First-principles data

formula  space group  case  theory  average volume per atom [Å³/atom]  experiment
KNaCa2F2Br4  Amm2  -  SevenNet-0 (machine-learned potential)  28.5  -
HfMnAu4  P4/mmm  P = 4 GPa  HSE06  17.4  -
YPt3P  P4mm  -  PET-MAD-S 1.6 (machine-learned potential)  17.5  -
Pb3Sn3Se2Te4  C2/m  -  r2SCAN+SOC  32.0  -
Li2TlPO4  I-42m  -  PBEsol  12.4  -
calcium metastannate  Imma  -  rigid-ion Morse (force field)  12.5  CaSnO3 (Pm-3m): volume 10.97 Å³/atom (diffraction)
ordered Mg0.25Hg0.25Zn0.5Te0.5Se0.5  C2  -  PBEsol  27.6  -
Al3BN4  P-43m  biaxially strained by -0.5% in the (110) plane  r2SCAN+D4  9.1  -
W2AgRh  Pmm2  -  r2SCAN  15.3  -
BaSr2CaTe4  P2/m  +0.5% biaxial strain in the (100) plane  rev-vdW-DF2  37.6  -
Ti4S5Te3  P3m1  -1.2% uniaxial strain along [11-20]  r2SCAN+D3(BJ)-ATM  22.4  -
MgCd4Te2Se3  P1  -  PET-OMat-S (machine-learned potential)  31.8  -
PtGaGe  F-43m  -  PBEsol  17.6  -
CsZnTlH4  I4mm  -  HSE06  17.7  -
ordered Ta0.2Nb0.8  P-1  -  BEEF-vdW  18.2  -
BaYSe2F  P4/mmm  biaxially strained by -3% in the (001) plane  r2SCAN+D3(BJ)  25.4  -
Ti4NbVSi4  P4/m  -  WC  14.8  -
HgIn4As4S  R3m  -  optB88-vdW  29.6  -
InScO3  R3c  -  SOGGA  12.1  -
YNi4In  F-43m  -  PBEsol  14.0  -
ordered Sn0.25Si0.75  P-3m1  uniaxially strained by +1.5% along [0001]  PET-OMAD-S (machine-learned potential)  23.5  -
NiAs-type scandium monotelluride  -  -  OFR2  24.9  -
NiYSe  Amm2  -  PBEsol  17.5  -
SrPdH6  R-3m  -  MACE-MPA-0 (machine-learned potential)  10.4  -